Computed values

DFT-HSE06 gives hexagonal BaPt3Cu2 (P6/mmm, hexagonal) a bulk modulus of 129 GPa.
DFT-HSE06 predicts that hexagonal Sr2NiCuAs2 (P-6m2, hexagonal) has a formation energy of -0.90 eV/atom.
DFT-r2SCAN predicts that CuPt-ordered In2AsSb (at 6 GPa) has a density of states within about 0.2 eV of the Fermi level of 0.014 states/eV per atom.
SevenNet-0 (machine-learned potential) gives orthorhombic Co2Ir2NiAg (Amm2, orthorhombic) a bulk modulus of 197 GPa.
DFT (LDA) gives tetragonal cobalt(III) oxyfluoride (P41212, tetragonal) (remark: not the ground state) a density of states within about 0.4 eV of the Fermi level of 0.830 states/eV per atom, a spin polarisation near the Fermi level of -26.12 % and a largest spin moment on one atom of 1.553 μB.
PBEsol+U gives hexagonal V4AuAsO2 (P-6m2, hexagonal) (in the Ti4AuAsO2 lattice) a density of states within about 0.2 eV of the Fermi level of 1.015 states/eV per atom.
DFT-PBEsol gives cubic ZrRu7 (Fm-3m, cubic) a density of states within about 0.2 eV of the Fermi level of 0.976 states/eV per atom, a shear modulus (Hill average) of 152.2 GPa, a Young's modulus (Hill average) of 389.4 GPa, an elastic constant C11 of 427.1 GPa, an elastic constant C12 of 227.8 GPa and an elastic constant C44 of 202.1 GPa.
r2SCAN+rVV10 gives monoclinic GeTe3 (P21/m, monoclinic) a density of states within about 0.2 eV of the Fermi level of 0.517 states/eV per atom.
r2SCAN+rVV10 gives C18H16Cl2N4O2S2 (P-1) a volume of 10.4 Å³/atom. As measured, it has a volume of 11.07 Å³/atom (300 K, diffraction).
DFT-HSE06 predicts that tetragonal Sr2Ca2As2Se (I4/mmm, tetragonal) (at 1 GPa) has a theoretical smallest direct gap of 1.134 eV.
SevenNet-l3i5 (machine-learned potential) gives Pt2AgCu3Al2 (R3m) an elastic constant C11 of 207.4 GPa, an elastic constant C12 of 131.6 GPa, an elastic constant C13 of 99.24 GPa, an elastic constant C33 of 272.5 GPa and an elastic constant C44 of 9.85 GPa.
DFT-PBEsol gives Cd3MgS2Te2 (Pmm2) (remark: doubtful) a mean electronic relative permittivity of 7.246 and a long-wavelength refractive index (mean over directions) of 2.692.
DFT-PBEsol predicts that trigonal Rb2Sn2PBi (P3m1, trigonal) (remark: without LO-TO splitting) has a highest zone-center phonon of 255 cm-1.
DFT (LDA) predicts that WSbS5 (C2/c) has a density of states within about 0.4 eV of the Fermi level of 0.392 states/eV per atom.
SevenNet-l3i5 (machine-learned potential) predicts that tetragonal W3ReO12 (I4mm, tetragonal) (remark: doubtful) has a volume of 14.2 Å³/atom.
optB88-vdW gives infinite-layer SrCuO2 (P4/mmm, tetragonal) (+1.5% uniaxial strain parallel to [001]) a density of states within about 0.2 eV of the Fermi level of 0.173 states/eV per atom and a mean Fermi velocity of 6.963 10⁵ m/s.